Calculated properties

## Zn₃BeS₄ (space group I4̄2m)
HSE06 hybrid DFT results
heat of formation: -1.01 eV per atom

## FeIrBr₆ (space group C2), temperature: 300
Boltzmann equation in r²SCAN+U+rVV10 results
average phonon linewidth-to-frequency ratio at room temperature from r2SCAN+U+vdW: 1.2 %
relative contribution of phonon coherences to the lattice thermal conductivity at room temperature (BTE, r2SCAN+U): 1.93 %

## CdGeN₂ (space group Pna2₁)
r²SCAN+rVV10, averaged at 300 K results
average effective mass of holes: 1.47 m_e

## tetragonal CsN3 (space group I4/mcm)
r2SCAN meta-GGA results
theoretical density: 3.32 g/cm^3
decomposition energy (negative if stable): -20 meV per atom
E_coh: 3.95 eV per atom
experiment: density 3.5 g/cm³ (approximate)

## CuCrO₄ (space group Cmcm)
r²SCAN+U with the gap of HSE06, with independent particles results
film extinction coefficient at 193 nm: 1.37
film refractive index at 193 nm: 2.18

## hexagonal GaN, carriers: electrons
PBEsol, with HSE06's band energies results
best-axis electron mobility from a full-matrix-element calculation: 1800 cm²/(V s)
μn in the basal plane of a hexagonal, trigonal or tetragonal structure: 1800 cm²/(V s)
μe ∥ c in a uniaxial crystal: 1700 cm²/(V s)
product of the electron mobility and the 3/2 power of the relative DOS effective mass: 160 cm²/(V s)
momentum relaxation time τm of electrons: 210 fs
magnitude of the Seebeck coefficient at an electron concentration of 10¹⁸ cm⁻³ in that model: 260 μV/K

## ZnBeTe₂ (space group I4̄2d)
DD-r²SCANH with spin-orbit coupling results
lowest direct band-to-band transition energy minus band gap in DD-r2SCANH: 0.08 eV

## MgCdZn2Te4 (space group I-42m)
a fit to the RPA's screening (on r²SCAN's bands) results
inverse range of the dielectric screening: 1.13 Å⁻¹

## Sr₂GaTaO₆ (space group I4/m), gap: HSE06, wavelength: 589, thickness: 500
r²SCAN with independent particles and HSE06's gap results
spread in the absorption edge across light polarizations: 0.06 eV
absorption coefficient at 589 nm: 0.00 per μm
photovoltaic efficiency limit for an absorber thickness of 500 nm: 0.0 %
high-frequency dielectric constant ε∞ in the independent-particle approximation: 3.96
reciprocal dispersive power: 41.3

## TlBa₂FeO₅ (space group Ima2)
r²SCAN+U results
average volume per atom: 16.7 Å³ per atom

## Ho₄BS₃ (space group Cmmm), (010) facet
r2SCAN meta-GGA results
surface energy: 0.90 J m⁻²

## Ni₂Ge₃O₈ (space group R3̄m), temperature: 600
Boltzmann equation in r²SCAN+U results
remark: without scattering by spins
average κ_lat (r2SCAN+U, 600 K): 6.61 W/(m K)
lowest directional κL at 600 K (r2SCAN+U, phonon BTE): 3.61 W/(m K)
r2SCAN+U Boltzmann-transport phonon thermal conductivity anisotropy factor (highest/lowest direction) at T = 600 K: 2.25

## As2S3 (space group Pnma)
r²SCAN's bands fitted to HSE06's (with spin-orbit coupling) results
band gap used in the calculation (HSE06 with spin-orbit coupling): 1.76 eV

## CuZn₂AlTe₄ (space group I4̄2m)
r2SCAN meta-GGA results
theoretical density: 5.43 g/cm^3
decomposition energy (negative if stable): 0 meV per atom
E_coh: 2.93 eV per atom

## M'-type TmTaO₄
r²SCAN+rVV10 results
theoretical density: 9.74 g/cm^3
decomposition energy (negative if stable): -74 meV per atom

## Ba2Ti2O5 (space group P4/mmm)
r2SCAN meta-GGA results
bulk elastic modulus: 132 GPa

## AlSe (space group R3m), (112̄0) facet
r2SCAN meta-GGA results
surface energy: 0.73 J m⁻²

## ordered AlTe₀.₅Se₀.₅ (space group P6̄m2)
r²SCAN+rVV10 results
net magnetization: 0.00 μB per atom

## GdMnSi (space group P4/nmm)
r2SCAN meta-GGA results
remark: the magnetic order is undecided
net magnetization: 2.62 μB per atom
experiment: saturation moment per atom 1.667 μB (magnetisation)

## Ba2CaRhV2F14 (space group C2/c)
r²SCAN+U results
theoretical density: 4.66 g/cm^3
decomposition energy (negative if stable): 56 meV per atom

## Er3GaS6 (space group Cmc21)
r²SCAN+rVV10 results
largest squared coupling factor of the longitudinal thickness mode: 0.1 %
largest d33 over all crystal orientations: 1.3 pC/N
highest longitudinal piezoelectric stress constant: 0.12 C/m²
largest thin-film transverse piezoelectric coefficient e31,f: 0.18 C/m²
maximum piezoelectric voltage constant g33: 11.7 mV m/N
maximum energy harvesting figure of merit e31,f²/ε: 0.3 GPa

## Ga₂Te₃ (space group Imm2), start: r²SCAN, carriers: electrons
G0W0 from r²SCAN, with spin-orbit coupling where it matters, averaged at 300 K, over all directions results
⟨me*⟩ (G₀W₀): 0.292 m_e

## K2NiF4-type Ba₂PbO₄, gap: HSE06, wavelength: 589, thickness: 500
r2SCAN meta-GGA results
computed Kane energy parameter of the lowest vertical band-to-band transition: 0.79 eV

## MgBi₂ (space group C2/m)
r²SCAN+rVV10, from the optical spectrum results
intraband plasma energy ħω_p: 5.85 eV